Computed values

When trigonal Cd2Zn2S3Te (P3m1) is calculated with LDA, the ΔEf is -0.61 eV/atom. We ran r2SCAN on orthorhombic CdSn2ZnO4 (Pmm2) (remark: doubtful: it includes the strain energy of another functional's geometry) and found that its ΔEf is -1.21 eV/atom. We ran PW91 on tetragonal SrSnNb2O6 (P4/mmm) (remark: doubtful: it includes the strain energy of another functional's geometry) and found that its ΔEf is -2.42 eV/atom. When monoclinic MoPtS4 (P2/m) is calculated with rev-vdW-DF2, the ΔEf is -0.46 eV/atom. When monoclinic Sr5W5Si6 (Cm) is calculated with PBEsol, the ΔEf is 0.20 eV/atom. We ran BLYP on rhombohedral ordered Hg0.8Zn0.2Se (R3m) and found that its ΔEf is -0.42 eV/atom. When tetragonal Sc6InAlN8 (P-42m) is calculated with PET-OMAD-S (machine-learned potential), the ΔEf is -1.45 eV/atom. When anti-ThCr2Si2-type La2BiO2 is calculated with SCAN (remark: doubtful: it includes the strain energy of another functional's geometry), the ΔEf is -3.00 eV/atom. We ran PBE on tetragonal GeSb2Se4 (I-4m2) and found that its ΔEf is -0.13 eV/atom. We ran PBEsol on rhombohedral GeSi3C3Sn (R3m) and found that its ΔEf is 0.36 eV/atom. We ran PBEsol on BaPbZr2O6 (Pmm2) and found that its ΔEf is -2.99 eV/atom. When Ge2Si3C5 (R3m) is calculated with optB88-vdW, the ΔEf is 0.47 eV/atom. When orthorhombic Ni3Cu3Sn2 (Pmm2) is calculated with r2SCAN, the ΔEf is -0.04 eV/atom. When tetragonal ordered PbS0.5Se0.5 (P4/mmm) is calculated with revPBE, the ΔEf is -0.64 eV/atom. We ran PBE+D3(BJ) on monoclinic Hf5S6Se2Te2 (Cm) and found that its ΔEf is -1.43 eV/atom. When orthorhombic MoW2NbC4 (Pmm2) is calculated with WC, the ΔEf is -0.25 eV/atom. We ran PBEsol on cubic CdSn3Te4 (P-43m) and found that its ΔEf is -0.01 eV/atom. We ran PBEsol on monoclinic HfSi5Ge6 (C2) and found that its ΔEf is 0.18 eV/atom. When orthorhombic Al3As2Sb (Imm2) is calculated with PET-OMAD-S (machine-learned potential), the ΔEf is -0.31 eV/atom. When rhombohedral Pb2SnTiO6 (R3m) is calculated with PBEsol, the ΔEf is -1.91 eV/atom. We ran PBEsol on trigonal GeTi3O8 (P3) (remark: doubtful) and found that its ΔEf is -2.71 eV/atom. We ran r2SCAN+D4 on InGa3Se4 (P3m1) and found that its ΔEf is -0.66 eV/atom. We ran PBE on tetragonal YScAlN3 (I4mm) and found that its ΔEf is -1.39 eV/atom. When Sr2ZrRuO6 (I4/m) is calculated with PBE, the ΔEf is -2.57 eV/atom. When trigonal CaB2I8 (P-3m1) is calculated with PBE+D3(BJ), the ΔEf is -0.58 eV/atom. We ran PBE on orthorhombic Er9Fe10Ge10 (Immm) and found that its ΔEf is -0.55 eV/atom. When cubic TiTa (Pm-3m) is calculated with SCAN (remark: doubtful: it includes the strain energy of another functional's geometry), the ΔEf is 0.12 eV/atom. When CaCo3Mn4O12 (Im-3) is calculated with PBE+U, the ΔEf is -1.83 eV/atom. We ran r2SCAN on hexagonal LiMgC12 (P6/mmm) and found that its ΔEf is 0.01 eV/atom. When hexagonal Hf3Cu4Ga2 (P-62m) is calculated with PET-OMAD-S (machine-learned potential), the ΔEf is -0.34 eV/atom. When hexagonal Hf3W2Si3 (P6_3/mcm) is calculated with PBE, the ΔEf is -0.63 eV/atom. We ran LDA on hexagonal Pd2In (P6_3/mmc) and found that its ΔEf is -0.50 eV/atom. In the lab, Pd2In (Pnma) shows a formation enthalpy of -181.2 kJ/mol (powder, 320 K, liquid-tin solution calorimetry).